Computed values

trigonal NbWSSe₃ in P3m1, #156 (+2% biaxial strain in the (0001) plane) was studied in vdW-DF, where its density of states within about 0.2 eV of the Fermi energy equals 0.527 states/eV per atom.

hexagonal LaTiGa₄ in P6/mmm, #191 (on the lattice of SrTiGa4) was studied in DFT-PBE, where its density of states within about 0.2 eV of the Fermi energy equals 0.589 states/eV per atom.

Within DFT-r2SCAN, trigonal MgCdZn₂S₄ in P3m1, #156 (+2% biaxial strain in the (0001) plane, other dimensions held) is found to have a strain energy of 7.922 meV per atom and an average in-plane stress (tensile positive) of 2.795 GPa.

trigonal Sn₃Se₄Te₂ in P3̄m1, #164 (-1% biaxial strain in the (0001) plane) was studied in PBE+D3(BJ), where its strain energy equals 1.560 meV per atom and its average in-plane stress (tensile positive) equals -0.935 GPa.

Within DFT (LDA), trigonal Ge₄TeS₃Se₄ in P3m1, #156 (on the lattice of Pt4TeS3Se4) is found to have a density of states within about 0.4 eV of the Fermi energy of 0.413 states/eV per atom.

Within LAK, CoNi3Cu8 in Pm-3m is found to have a magnetic moment per atom of 0.17 μB per atom.

Within MACE-MPA-0+D3(BJ) (machine-learned potential), MgCdZn2O4 in Amm2 (+0.75% uniaxial strain along [010]) is found to have a strain energy of 0.186 meV per atom and a σ (uniaxial, tension positive) of 0.582 GPa.

L12 Pt₃Mn in Pm3̄m, #221 (spins ferromagnetic) was studied in DFT (LDA), where its V/N equals 14.2 Å3/atom. In the lab, Pt3Mn (Pm-3m) shows a volume of 14.83 Å³/atom (diffraction).

LiGe2C4 in Amm2 was studied in DFT-PBE, where its V/N equals 12.7 Å3/atom.

Within SCAN, tetragonal CaSrSn₂O₆ in P4/mmm, #123 (at 12 GPa) is found to have an average electron effective mass of 0.27 m₀.

Within MACE-MPA-0 (machine-learned potential), orthorhombic WMoO₄ in Cmmm, #65 (remark: doubtful: it relaxed to a cell whose proportions differ from the given one's by over 8%) is found to have a modulus of rigidity (Hill average) of 69.42 GPa, a Young's modulus (Voigt–Reuss–Hill average) of 187.1 GPa, a VRH Poisson's ratio of 0.348, a longitudinal sound speed in the polycrystalline material of 6.269 km s⁻¹, a polycrystalline transverse sound velocity of 3.028 km s⁻¹ and an elastic Debye temperature θD of 435.8 K.

Within SCAN, orthorhombic Pd₃Au₃Sn₂ in Pmm2, #25 (on the lattice of Pd3Cu3Sn2) is found to have a computed bandgap energy of 0.00 eV.

Sc3AlN4 in Cmmm was studied in DFT-PBE, where its lowest zone-center optical phonon frequency (negative if imaginary) equals 165.3 cm^-1.

NbP in P-6m2 (-1.5% biaxial strain in the (10-10) plane) was studied in DFT-PBEsol (remark: without LO-TO splitting), where its highest Γ-point phonon frequency equals 385 cm^-1. As measured, unstrained NbP (I41md) has a highest zone-centre phonon of 391 cm⁻¹ (single crystal, Raman at room temperature).

orthorhombic Co₃Pd in Imm2, #44 (no spin) was studied in DFT (LDA) (remark: doubtful: it includes the strain energy of another functional's geometry), where its ΔE vs. the FM-initialized calculation equals 238.8 meV per Co atom.

orthorhombic Pd₄Co₂Si₃ in Amm2, #38 (spins ferromagnetic) was studied in PW91, where its density of states within about 0.2 eV of the Fermi energy equals 0.582 states/eV per atom, its spin polarisation in the vicinity of the Fermi level equals -22.74 % and its maximum spin magnetic moment on a single atom equals 0.405 μ_B.

Within DFT-r2SCAN, GaAl2As3 in P3m1 (-1% biaxial strain in the (11-20) plane) is found to have a computed bandgap energy of 1.53 eV.

trigonal Hg₄Sn₂S₅Te in P3m1, #156 (at 0.5 GPa) was studied in DFT (LDA), where its V/N equals 21.6 Å3/atom.

trigonal MgZn₃O₄ in P3m1, #156 was studied in DFT-PBEsol, where its direction-averaged hole mass mh (harmonic mean) equals 0.620 m₀.

tetragonal AlGa in P4/mmm, #123 (at 8 GPa) was studied in rVV10 (remark: doubtful), where its density of states within about 0.2 eV of the Fermi energy equals 0.358 states/eV per atom.

Within DFT-PBEsol, monoclinic BaSrGa₄Te₈ in C2, #5 (+0.75% uniaxial strain along [001]) is found to have an a-axis length of 10.62 Å, a unit-cell edge length b of 8.261 Å, a c lattice constant of 10.70 Å, a calculated density of 5.532 g/cc, an average nearest-neighbor distance of 2.759 Å and a distance from gallium to the closest atom in its first coordination shell of 2.643 Å.

Within WC, In5AlP6 in P-4m2 (-1.2% uniaxial strain along [001]) is found to have a computed bandgap energy of 0.81 eV.

hexagonal HfIrSi in P6̄2m, #189 was studied in DFT-PBEsol, where its elastic constant C33 equals 360.5 GPa, its elastic constant C44 equals 113.4 GPa, its VRH Poisson's ratio equals 0.282, its longitudinal sound speed in the polycrystalline material equals 5.231 km s⁻¹, its polycrystalline transverse sound velocity equals 2.883 km s⁻¹ and its elastic Debye temperature θD equals 384.1 K. Experimentally, HfIrSi (Pnma) has a Debye temperature of 325 K (polycrystal, calorimetric, T³ term of the normal-state heat capacity below 5 K).

monoclinic Cd₄InGaO₆ in P2/m, #10 was studied in DFT-PBEsol, where its average nearest-neighbor distance equals 2.203 Å and its average In-site bond length (2 nearest neighbors) equals 2.232 Å.

Within GFN1-xTB (tight binding), HfTiZr2S8 in C222 (+3% biaxial strain in the (100) plane) (remark: doubtful) is found to have a direction-averaged hole mass mh (harmonic mean) of 0.777 m₀.

orthorhombic AgCoSnO₄ in Imma, #74 was studied in PBE+U, where its maximum spin magnetic moment on a single atom equals 0.000 μ_B.

tetragonal Sr₂BiAsO₆ in I4/m, #87 (-4.5% biaxial strain in the (001) plane, other dimensions held) was studied in DFT-PBE, where its average electron effective mass equals 0.51 m₀.

Within PET-OMAD-S (machine-learned potential), orthorhombic ZnSiN₂ (+1.5% uniaxial strain along [010]) is found to have a strain energy of 2.014 meV per atom and a σ (uniaxial, tension positive) of 4.272 GPa.

hexagonal InTe in P6̄m2, #187 was studied in DFT (LDA), where its V/N equals 33.6 Å3/atom. Experiment gives InTe (Fm-3m) a volume of 29.22 Å³/atom (diffraction).

tetragonal Ga₃Al₂As₅ in I4̄m2, #119 was studied in LAK, where its direction-averaged hole mass mh (harmonic mean) equals 0.198 m₀.

GdOs2Si2 in I4/mmm was studied in DFT-PBEsol, where its magnetic moment per atom equals 1.41 μB per atom.

monoclinic Mg₃CdZn₂O₆ in Cm, #8 (+1.5% uniaxial strain along [010]) was studied in MACE-MPA-0 (machine-learned potential), where its V/N equals 13.0 Å3/atom.